Computed values

Formula, Symmetry, System, Theory, Remark, Result, measured
AlScInAs3, Imm2, -, PBEsol, -, volume 26.2 Å³/atom, -
NiCo11Mo2Ta2, Amm2, -, PBEsol, -, formation energy from the elements -0.19 eV atom⁻¹, -
Al5Ta, R-3c, +1.5% uniaxial deformation along [0001], LDA, doubtful, energy relative to the unstrained structure 2.696 meV per atom, -
MgPbSSe, R3m, -, BLYP, without LO-TO splitting, maximum zone-center phonon frequency (no LO-TO splitting) 309 cm^-1, -
YGe2SbTe5, P3m1, at 2 gigapascals, rev-vdW-DF2, -, change in cell volume -4.232 %, -
zinc blende CdS, F-43m, at 8 gigapascals, PBE, doubtful, ε∞ (isotropic average) 6.079; directionally averaged long-wavelength refractive index 2.466, "CdS (hawleyite, F-43m) at ambient pressure: refractive index = 2.5 (at 589 nm); CdS (zincblende, F-43m) at ambient pressure: electronic permittivity = 5.27"
HgSiNP, P3m1, -, PET-OMat-S (machine-learned potential), -, elastic stiffness constant C44 18.62 GPa, -
ZnSnSSe, -, "nanosheet, with the lattice vectors of SnCdSSe", PBEsol, -, lowest ω_opt(Γ) (< 0 if imaginary) 65.28 cm^-1, -
B3N2P, Imm2, +3% shear strain between [001] and [100], PBE, without LO-TO splitting, maximum zone-center phonon frequency (no LO-TO splitting) 986 cm^-1, -
rock-salt InN, Fm-3m, -, r2SCAN+SOC, -, calculated band gap Eg 0.44 eV, InN (P63mc): band gap = 0.7 eV (approximate)
PdCoFeMn, P4mm, -, PBEsol, -, volume 12.1 Å³/atom, -
GeSi2, P3m1, -3% uniaxial deformation along [0001], PBEsol, -, energy relative to the unstrained structure 10.03 meV per atom; tension-positive uniaxial stress -5.076 GPa, -
hcp Mg, -, "biaxial ε∥ = -0.8%, (11-20) plane", PBEsol, -, lowest ω_opt(Γ) (< 0 if imaginary) 129.2 cm^-1, -
kyanite (Al2SiO5), P-1, -3% uniaxial strain along [001], SCAN, -, calculated smallest direct gap 6.827 eV, "unstrained Al2SiO5 (kyanite, P-1): band gap = 9.4 eV (300 K, normal-incidence specular reflectance)"
Al3Mo4Sc2C3, Cmcm, "biaxial ε∥ = -0.8%, (001) plane", LDA, -, calculated band gap Eg 0.00 eV, -
ZnPb2SeTe2, I4mm, -, r2SCAN, -, density 7.591 g/cm3; mean NN distance 2.821 Å; lattice parameter along the a axis 4.423 Å; c-axis length 18.20 Å; Zn-site bond length averaged over the 6 nearest neighbours 2.973 Å, -
NiCoHfSi2, I-4m2, -1.5% uniaxial deformation along [001], PBE, -, N(E) within ~0.2 eV of EF 0.597 states/eV per atom; spin polarisation of the electronic states near the Fermi level -5.40 %; maximum site-projected spin moment 0.521 Bohr magnetons; energy relative to the unstrained structure 2.074 meV per atom; tension-positive uniaxial stress -2.942 GPa, -
NbW2RuO8, Cmmm, at 6 gigapascals, PBE, -, volume 11.1 Å³/atom, -
In6P5As, Cm, -, r2SCAN+D3(BJ), doubtful: it includes the strain energy of another functional's geometry, formation energy from the elements -0.37 eV atom⁻¹, -
beta-Sn, I41/amd, -, WC, -, N(E) within ~0.2 eV of EF 0.508 states/eV per atom; ⟨vF⟩ 12.29 10⁵ m/s, -
Mn3GaN, Pm-3m, -, SevenNet-0 (machine-learned potential), -, formation energy from the elements -0.33 eV atom⁻¹, -
SnZrSr2O6, P4mm, -, r2SCAN+rVV10, doubtful, orientationally averaged effective hole mass (harmonic average) 1.365 mₑ, -
SnCdAs2, Aem2, -, r2SCAN, -, formation energy from the elements -0.18 eV atom⁻¹, SnCdAs2 (I-42d): formation enthalpy = -0.157 eV/atom
Pd6PtFe7, P4/mmm, "biaxial ε∥ = +0.75%, (001) plane", PBEsol, -, lattice parameter along the a axis 2.692 Å; c-axis length 25.73 Å; density 10.90 g/cm3; mean NN distance 2.645 Å; min. Pt–1NN distance 2.651 Å; first-shell Pt bond distance (max.) 2.692 Å, -
ordered In0.5Ga0.5S, R3m, -, optB88-vdW, -, volume 25.0 Å³/atom, -
hcp Ni, -, -, PBE, -, N(E) within ~0.2 eV of EF 2.065 states/eV per atom; spin polarisation of the electronic states near the Fermi level -83.21 %; maximum site-projected spin moment 0.700 Bohr magnetons, "Ni (fcc, Fm-3m): ordered moment = 0.6 μB (for Ni, 0 K, neutron diffraction)"
InAlO3, Pm-3m, -, LDA, -, volume 9.6 Å³/atom, -
Pd2Ge, P63/mmc, -, r2SCAN, -, N(E) within ~0.2 eV of EF 0.499 states/eV per atom, -
Ta2HfC3, Immm, "biaxial ε∥ = -1.5%, (001) plane", PET-OMAD-S (machine-learned potential), -, volume 11.1 Å³/atom, -
GaNaSeTe, P6_3mc, -, r2SCAN+rVV10, -, N(E) within ~0.2 eV of EF 0.947 states/eV per atom, -
α-Si3N4, -, "biaxial ε∥ = +0.5%, (0001) plane", HSE06@PBE, -, calculated band gap Eg 6.03 eV, "unstrained Si3N4 (P31c): optical gap = 5.6 eV (powder, diffuse reflectance edge)"
Al2GaYN4, C2/m, with the lattice vectors of YScAl2N4, PBEsol, -, calculated band gap Eg 1.70 eV, -